Computed values

[r2SCAN+D3(BJ)] Ca2MnRe3O16 in Cm: calculated band gap = 2.50 eV
[r2SCAN+rVV10] Mg2Cr2O7 in C2/m: calculated band gap = 0.44 eV
[HISS+SOC] TaRuSi in P21/m, (010) surface, 5.6 Å film: calculated band gap = 0.00 eV [experiment: bulk TaRuSi (Ima2): band gap 0 eV (a metal, no gap)]
[HSE12s] RbLiPdF6 in P312: calculated band gap = 5.33 eV
[WC] MgPb2Se3(10-10) in P-3m1, film 7.2 angstroms in thickness: calculated band gap = 0.97 eV
[HSE12] V3S4 in P63/m: calculated band gap = 0.00 eV
[HISS] Pd3In(0001) in P63/mmc, film 11.3 angstroms in thickness: calculated band gap = 0.00 eV
[HISS+SOC] Sr4Rh2Au2CN in I4/mmm: calculated band gap = 0.00 eV